Calculated properties

- orthorhombic W₂Mo₄Co₃Ru (Amm2, No. 38): HSE06 enthalpy of formation 0.09 eV atom⁻¹
- tetragonal TiSiC₂ (P4̄m2, No. 115), at 6 GPa: PBEsol on HSE06 bands + SOC μ_h (300 K, directional average) 262.4 cm² V⁻¹ s⁻¹, μ_h (⊥ c, 300 K) 158.4 cm² V⁻¹ s⁻¹, hole mobility along the c axis at 300 K 470.3 cm² V⁻¹ s⁻¹
- trigonal Ga₂InN₂As (P3m1, No. 156): SOGGA (remark: without LO-TO splitting) maximum zone-center phonon frequency (no LO-TO splitting) 603 cm⁻¹
- hexagonal scandium monoselenide (P6̄m2, No. 187): rev-vdW-DF2 (ρλ)_ab 9.408 10⁻¹⁶ Ω m², out-of-plane (c-axis) ρλ product 13.41 10⁻¹⁶ Ω m²
- orthorhombic Pd₅Ag₃ (Cmmm, No. 65): HSE06 (remark: without LO-TO splitting) maximum zone-center phonon frequency (no LO-TO splitting) 199 cm⁻¹
- orthorhombic In₂SbPS₆ (Pmn2₁, No. 31): GGA-PBEsol (remark: doubtful) average high-frequency dielectric constant 9.978, direction-averaged n(0) 3.159
- normal spinel magnesium aluminium oxide, uniaxial strain ∥ [110]: +1%: rigid-ion Morse (force field) V/N 9.4 Å^3/atom; vs observed: unstrained MgAl2O4 (Fd-3m): volume = 9.45 Å³/atom (diffraction)
- trigonal ZrGeS₂Se₂ (P3̄m1, No. 164): r2SCAN+rVV10 (remark: without LO-TO splitting) maximum zone-center phonon frequency (no LO-TO splitting) 349 cm⁻¹
- Heusler HfCo₂Ga: HISS (remark: doubtful) V/N 14.7 Å^3/atom
- trigonal ScHf₃O₂S₂ (P3m1, No. 156), using the ScHf₃C₂S₂ cell parameters: HSE06 computed band gap 0.00 eV
- orthorhombic Mg₂ZnIn (Cmmm, No. 65): GGA-PBEsol computed band gap 0.00 eV
- CsCl-type PtAl: r²SCAN density 12.79 g/cc, mean nearest-neighbour distance 2.656 angstrom, unit cell dimension a 3.066 angstrom, average distance from the Pt site to its 8 nearest neighbors 2.656 angstrom; vs observed: PtAl (P213): density = 12.8 g/cm³ (X-ray)
- cubic cadmium(II) sulfide (F4̄3m, No. 216), applied [110]–[001] shear of +1.5%: r2SCAN0 computed band gap 3.00 eV; vs observed: unstrained CdS (sphalerite, F-43m): band gap = 2.4 eV
- monoclinic MgCu₂InGaS₅ (Cm, No. 8): r²SCAN enthalpy of formation -0.86 eV atom⁻¹
- rhombohedral InAl₄P₃As₂ (R3m, No. 160): GGA-PBEsol computed direct gap E_g,dir 1.742 eV
- rhombohedral Ca₂Ni₃As (R3̄m, No. 166), using the Ca₂Rh₃As cell parameters: SevenNet-l3i5 (machine-learned potential) (remark: without LO-TO splitting) maximum zone-center phonon frequency (no LO-TO splitting) 212 cm⁻¹
- LiAgSc2S4 (I-4): PET-MAD-S 1.6 (machine-learned potential) V/N 23.5 Å^3/atom
- rhombohedral AuAgBr₆ (R3̄, No. 148): HSE06 lowest zone-center optical phonon frequency (negative if imaginary) 42.19 cm⁻¹
- PdS (P42/mmc): r²SCAN single-crystal elastic constant C44 12.84 GPa, maximum zone-centre vibrational frequency of the computational cell 413.1 cm⁻¹, Poisson's ratio (Voigt–Reuss–Hill average) 0.409, aggregate compressional wave velocity V_P 4.790 km s⁻¹, polycrystalline transverse sound velocity 1.876 km s⁻¹, θ_D from the mean sound velocity 238.0 K
- tetragonal Ba₂CdWO₆ (I4/m, No. 87), at 2 GPa: GGA-PBEsol lowest zone-center optical phonon frequency (negative if imaginary) 46.27 cm⁻¹
- rhombohedral KB₂BiO₆ (R3̄, No. 148), using the KB₂SbO₆ cell parameters: HSE06 computed band gap 3.40 eV
- HfTaAg (P4/nmm): r²SCAN out-of-plane (c-axis) ρλ product 17.93 10⁻¹⁶ Ω m²
- hexagonal SrPtSb (P6̄m2, No. 187): r²SCAN electronic density of states near the Fermi level (within about 0.2 eV) 0.476 states/eV per atom, average Fermi velocity 6.429 10⁵ m/s, intraband plasma frequency ω_p (isotropic average) 4.766 eV, Drude plasma frequency for light polarized in the basal plane 5.453 eV, bare c-axis plasma frequency ω_p,c 2.944 eV, direction-averaged ρλ 16.45 10⁻¹⁶ Ω m²
- monoclinic ZrTiSe₄Br₄ (C2, No. 5): MACE-MPA-0+D3(BJ) (machine-learned potential) V/N 26.1 Å^3/atom
- tetragonal Hg₂SnSiBi₄ (I4̄, No. 82): r²SCAN electronic density of states near the Fermi level (within about 0.4 eV) 0.184 states/eV per atom
- tetragonal TiNi₆In (P4/mmm, No. 123), using the VNi₆In cell parameters: BEEF-vdW computed band gap 0.00 eV
- Ti2CuAg3 (P-6m2), +1.5% biaxial strain in the (11-20) plane, other dimensions held: HSE03 electronic density of states near the Fermi level (within about 0.2 eV) 0.649 states/eV per atom, strain energy E_s 5.767 meV/atom, mean in-plane stress σ_∥ (positive = tensile) 3.606 GPa
- W2IrRu (P4/mmm): r2SCAN+SOC electronic density of states near the Fermi level (within about 0.2 eV) 0.717 states/eV per atom, average Fermi velocity 5.632 10⁵ m/s
- RuPt (P4/mmm): GGA-PBEsol computed band gap 0.00 eV
- hexagonal YNi₃Cu₂ (P6/mmm, No. 191), (0001) in-plane biaxial strain of +1.5%, no out-of-plane cell relaxation: GGA-PBEsol lowest zone-center optical phonon frequency (negative if imaginary) 60.82 cm⁻¹
- hexagonal Mn₂Ge (P6₃/mmc, No. 194), applied [0001]–[112̄0] shear of +1.5%: HISS magnetic moment 2.96 μ_B/atom
- monoclinic TeSe₂ (C2, No. 5), (010) in-plane biaxial strain of -1.5%: B3LYP computed band gap 1.70 eV